Computed values

According to revPBE, hexagonal CuSe has a lattice constant a of 4.065 Å and a lattice constant c of 17.714 Å. Experiment gives it a = 3.94, c = 17.25 Å (klockmannite, approximately B18 type, subcell; superstructure a'=12a).

According to LDA, tetragonal NdAlGe (I41md, No. 109) has a lattice constant a of 4.173 Å and a lattice constant c of 14.524 Å. As measured, it has a = 4.224, c = 14.624 Å (tetragonal LaPtSi type, 4.8 K, single crystal neutron diffraction).

According to SCAN, CdGeP2 chalcopyrite has a lattice constant a of 5.738 Å and a lattice constant c of 10.843 Å. As measured, CdGeP2 (I-42d) has a = 5.741, c = 10.775 Å.

According to B3LYP, orthorhombic LiMnPO4 (Pnma, No. 62) has a lattice constant a of 10.555 Å, a lattice constant b of 6.133 Å and a lattice constant c of 4.770 Å. In experiments on it, a = 10.46, b = 6.1, c = 4.744 Å (diffraction, on the paper's own axes).